First-principles data

Cs$_3$AlSb$_2$ [P2$_1$/c] was studied in r2SCAN+rVV10, where its K$_0$ equals 13 GPa.
Experiment gives LaTaO4 (monoclinic P21/c) a static permittivity of 21.2 (ceramic, 300 K, infrared reflectivity fit). Within r2SCAN, LaTaO$_4$ [P2/c] is found to have a static dielectric constant κ of 16.7.
MgAl$_{38}$SiSb$_{40}$ [P$\bar{4}$2m] was studied in r2SCAN+rVV10, where its shear modulus μ equals 27 GPa and its elastic modulus (E) equals 70 GPa.
Within r2SCAN+rVV10, Be$_4$Te$_3$S [I$\bar{4}$2m] is found to have a K$_0$ of 68 GPa.
Within r2SCAN+rVV10, a cubic ZrPt$_3$(111) slab is found to have a specific surface energy of 2.21 J m⁻².
Within Boltzmann equation in r2SCAN+rVV10, ZnBe4Te5 [I-4m2] (temperature: 300) is found to have an average lattice thermal conductivity at 300 K (r2SCAN+rVV10) of 26.1 W/(m·K), a lattice thermal conductivity along the least conductive direction at 300 K (BTE, r2SCAN) of 15.15 W/(m·K), a lattice thermal conductivity anisotropy ratio κ$_{max}$/κ$_{min}$ at 300 K (BTE, r2SCAN) of 2.08, a r2SCAN BTE mode-averaged phonon linewidth normalized by frequency at 300 K of 0.40 % and a wave-like tunneling fraction of the lattice thermal conductivity at 300 K from the Boltzmann transport equation with r2SCAN of 0.30 %.
Sc2AsTe [P63/mmc] was studied in r2SCAN, where its calculated E$_g$ equals 0.00 eV.
Within r2SCAN+rVV10, GaAlN$_2$ [Pmc2$_1$] is found to have a shear modulus μ of 122 GPa and an elastic modulus (E) of 306 GPa.
a SrCaOs$_6$Pt$_2$Sb$_{24}$(01$\bar{1}$2) slab [R$\bar{3}$] was studied in r2SCAN, where its specific surface energy equals 1.15 J m⁻².
Within HSE06 with spin-orbit coupling where it matters, over all directions, ThTeSe$_2$ [Pm] is found to have an average electron effective mass of 0.26 m₀.
Sc$_4$SiSe$_3$ [I4/mmm] was studied in r2SCAN, where its phonon-limited resistivity at 300 K along the most conductive direction (r2SCAN, with any spin-orbit correction) equals 19.70 μΩ·cm.
RbLuYSbO$_6$ [C2] was studied in r2SCAN0 (remark: without LO-TO splitting), where its highest-frequency Γ mode without LO–TO splitting equals 754 cm-1.
Within r2SCAN+rVV10, Sr$_2$NdO$_3$ [Immm] is found to have a width of the transparency window above the lowest plasmon of 2.40 eV, a width of the hyperbolic energy window of 0.00 eV, a CIELAB chroma C*$_{ab}$ of 93, a perceptual lightness L* of 70, a redness (a*) of 11 and a yellowness (b*) of 92.
The (11-20) surface of NaLiYScSeS3 [R3m] was studied in r2SCAN, where its specific surface energy equals 0.67 J m⁻².
Sr$_2$RuC$_{18}$H$_{18}$Br$_2$Cl$_4$ [P$\bar{1}$] was studied in HSE06, where its calculated E$_g$ (with SOC) equals 2.44 eV.
BiMgO$_3$ [R3] was studied in r2SCANh, where its calculated E$_g$ equals 2.12 eV.
Within r2SCAN+rVV10, ZrSeS [P3m1] is found to have a K$_0$ of 36 GPa.
Within r2SCAN, Ga$_3$Al [P4$_2$/mnm] is found to have a total magnetic moment per atom of 0.00 Bohr magnetons per atom.
Measurements on CaGeO3 (Pnma) find a volume of 10.32 Å³/atom (diffraction). CaGeO$_3$ garnet was studied in r2SCAN, at 300 K with vibrations, where its mean atomic volume at T = 300 K (r²SCAN, lattice vibrations included) equals 12.26 Å³/atom.
Li3CoTa2O8 [C2/m] was studied in r2SCAN+rVV10, where its volume per atom equals 10.4 Å³/atom.
Within r2SCANh, PrNdW2N6 [Pc] is found to have a volume per atom of 12.7 Å³/atom.
Within r2SCAN, Ta2Ni4Ir [C2/m] is found to have a shear modulus μ of 94 GPa and an elastic modulus (E) of 251 GPa.
PbBi$_2$MgTi$_2$O$_9$ [P3c1] (gap: G0W0, wavelength: 450, height: 90) was studied in MPB, on r2SCAN with the gap of G₀W₀@r2SCAN, where its smallest distance between the centers of two waveguides for 450 nm light equals 538 nm.
K$_5$CuO$_2$(O$_2$) [Cc] was studied in r2SCAN+U, where its shear modulus μ equals 15 GPa and its elastic modulus (E) equals 39 GPa.